DFT results

1. TaVIr2 [I-4m2]: rMS-RPBEl heat of formation -0.5 eV atom⁻¹
2. hcp Sr [P63/mmc]: PBEsol computed E_gap 0.0 eV [experiment: Sr (Fm-3m): band gap 0 eV (a metal, no gap)]
3. SrBe2P2 [I4/mmm]: HSE06 lattice constant a 3.663 Å, unit cell dimension c 12.45 Å, ρ_calc 3.332 g/cm3, avg. NN distance rNN 2.416 Å
4. delta-AuSn: HSE06 D(E) averaged from about 0.2 eV below to about 0.2 eV above EF 0.304 states/eV per atom, average vF 12.62 10⁵ m/s
5. Y4C2SSe [P-6m2]: HSE06 volume per atom 20 A^3/atom
6. Cs2HgSnSe4 [I-4]: r²SCAN volume per atom 37 A^3/atom
7. Zr3GeO8 [P-43m]: HSE06 computed smallest valence-to-conduction band gap at the same k-point 5.763 eV
8. YNi2P2 [P-3m1], at the lattice parameters of ScNi2P2: SCAN+rVV10 D(E) averaged from about 0.2 eV below to about 0.2 eV above EF 0.679 states/eV per atom
9. LiIrSe2 [R-3m], (11-20)-plane biaxial strain: -1.5%: r²SCAN computed E_gap 1.0 eV
10. Cd2ZnSeSTe [C2]: r²SCAN electron effective mass m* 0.11 m_e
11. Sr2PdCuP2 [P-6m2]: PBEsol D(E) averaged from about 0.2 eV below to about 0.2 eV above EF 0.220 states/eV per atom
12. Na3ZnF6 [R3], on the lattice of Na3HgF6: SevenNet-l3i5 (machine-learned potential) (remark: without LO-TO splitting) maximum zone-center phonon frequency (no LO-TO splitting) 343 cm-1